We ran DFT (PBEsol) on the (11-20) surface of SrNiAl2 (R3m) (4.2 Å film) and found that its surface energy is 1.12 J m⁻².

When VTiNb2S2O6 (Amm2) is calculated with hybrid DFT (HSE06), the total magnetic moment per atom is 0.18 μB/atom.

We ran hybrid DFT (HSE06) on Ta2AlRh5 (Fmm2) (close pair) (remark: doubtful: it includes the strain energy of another functional's geometry) and found that its binding energy Eb of the defect pair (negative for attraction) is 0.806 eV.

When Ba2Pd4As2BiSb (Cmcm) is calculated with LAK, the calculated energy gap is 0.00 eV.

When a sheet of MgNi3F8 (R-3m) (1 layer) is calculated with hybrid DFT (HSE06), the largest single-site spin moment (m_max) is 1.725 μ_B.

We ran DFT (r2SCAN) on Ag3PO4 (R3c) and found that its ΔHf is -1.26 eV/atom. Experimentally, Ag3PO4 (P-43n) has a formation enthalpy of -988.31 kJ/mol, or -1.2804 eV/atom.

We ran r²SCAN+SOC on the (010) surface of YTaN2 (Pnma) (4.8 Å film) and found that its density of states within about 0.2 eV of the Fermi energy is 0.513 states/eV per atom.

We ran hybrid DFT (HSE06) on the (010) surface of LaY3S6 (P21/m) (4.0 Å film) and found that its ionization potential is 6.81 eV.

We ran MS-B86bl on a neutral vacant Pt site (Va_Pt) in Ag5Pt (P4/mmm) (24-atom cell) and found that its density of states within about 0.4 eV of the Fermi energy is 0.358 states/eV per atom.

We ran HSE12s on the (100) surface of BaPd2Sb2 (P4/nmm) (4.7 Å film) (remark: doubtful: it includes the strain energy of another functional's geometry) and found that its surface energy is 0.59 J m⁻².

We ran rev-vdW-DF2 on a 2D form of 2H-WS2 (3 layers) and found that its ionization potential is 5.43 eV. When WS2 (R3m) is measured, the ionisation energy is 5.74 eV (film, 1 layer).

We ran DFT (PBEsol) on a Pb dopant on a Sn site (Pb_Sn) in Sn3Zr5P (P63/mcm) (1 in 12) and found that its density of states within about 0.4 eV of the Fermi energy is 0.513 states/eV per atom.

We ran hybrid DFT (HSE06) on the (100) surface of RbICl (P-1) (9.1 Å film) and found that its calculated minimum direct energy gap is 2.968 eV.

When the CuAgBa2(11-20) surface (R3m) (4.6 Å film) is calculated with DFT (PBEsol), the surface energy is 0.55 J m⁻².

When the Ir2O2F3(001) surface (C2/c) (13.6 Å film) is calculated with BEEF-vdW (remark: doubtful: it includes the strain energy of another functional's geometry), the surface energy is 1.26 J m⁻².

When a 2D form of SrI2 (R-3m) (3 layers) is calculated with HISS, the calculated energy gap is 5.33 eV.

When the PdIrGe2(100) surface (Pmn21) (7.3 Å film) is calculated with r²SCAN+SOC, the density of states within about 0.2 eV of the Fermi energy is 0.480 states/eV per atom.

When the InNi2Mg(10-10) surface (P63/mmc) (3.7 Å film) is calculated with HSEsol (remark: doubtful), the vacuum work function is 4.52 eV.

We ran DFT (r2SCAN) on a Hg dopant on a Zn site (Hg_Zn) (site 2 of 2) in ordered Mg0.2Cd0.4Zn0.4O (Cm) (1 in 6) and found that its calculated largest eigenvalue gap in the neighborhood of the Fermi level is 0.614 eV and its calculated electronic gap between occupied and empty levels is 0.614 eV.

We ran r²SCAN+D3(BJ) on an In dopant on a Mo site (In_Mo) in MoP2 (Cmc21) (12.5% In) and found that its density of states within about 0.4 eV of the Fermi energy is 0.238 states/eV per atom.

We ran SG4 on BiCu2Sc2 (P4/mbm) and found that its density of states within about 0.4 eV of the Fermi energy is 0.582 states/eV per atom.

When InPdCa4 (C2/c) is calculated with DFT (PBEsol), the ΔHf is -0.44 eV/atom.

When an O dopant on a F site (O_F) in RhBaF6 (R-3m) (8.33% O) is calculated with DFT (r2SCAN), the net spin magnetisation per cell is 3 μ_B and the largest single-site spin moment (m_max) is 0.789 μ_B.

We ran DFT (r2SCAN) on the CuCo2Ru3(010) surface (Amm2) (3.9 Å film) (remark: doubtful) and found that its density of states within about 0.2 eV of the Fermi energy is 0.949 states/eV per atom, its spin polarization near the Fermi level is -8.48 % and its largest single-site spin moment (m_max) is 2.092 μ_B.